DFT results

AcPrO2Te in Cmcm, orthorhombic was studied in r²SCAN, where its volume per atom equals 23.4 Å^3/atom.
Within r²SCAN, BiNa2KF6 in R3, rhombohedral is found to have a volume per atom of 15.8 Å^3/atom.
ZrK2As2O6 in R-3m, rhombohedral was studied in r²SCAN, where its volume per atom equals 15.7 Å^3/atom.
Within r²SCAN, CoTiAs in Pnma, orthorhombic is found to have a volume per atom of 13.3 Å^3/atom.
NbSnCuS5 in P2_1/m, monoclinic was studied in r²SCAN+rVV10, where its volume per atom equals 20.8 Å^3/atom.
Within r²SCAN+rVV10, RuKP in P4/nmm, tetragonal is found to have a volume per atom of 27.1 Å^3/atom.
Within r²SCAN, RuNi2LaB2 in Cccm, orthorhombic is found to have a volume per atom of 12.2 Å^3/atom.
Within GGA-PBEsol, SnInCuPt in P3m1, trigonal is found to have a volume per atom of 19.2 Å^3/atom.
Within r²SCAN, GaZnLa2I in P-6m2, hexagonal is found to have a volume per atom of 28.4 Å^3/atom.
Within r²SCAN, BaGeF6 in R-3m is found to have a volume per atom of 13.9 Å^3/atom. In the lab, it shows a volume of 13.63 Å³/atom (diffraction).
Sn2Pd3Na in P6mm, hexagonal was studied in r²SCAN, where its volume per atom equals 20.4 Å^3/atom.
LiCu5BeBF16 in P1, triclinic was studied in r²SCAN+rVV10, where its volume per atom equals 10.8 Å^3/atom.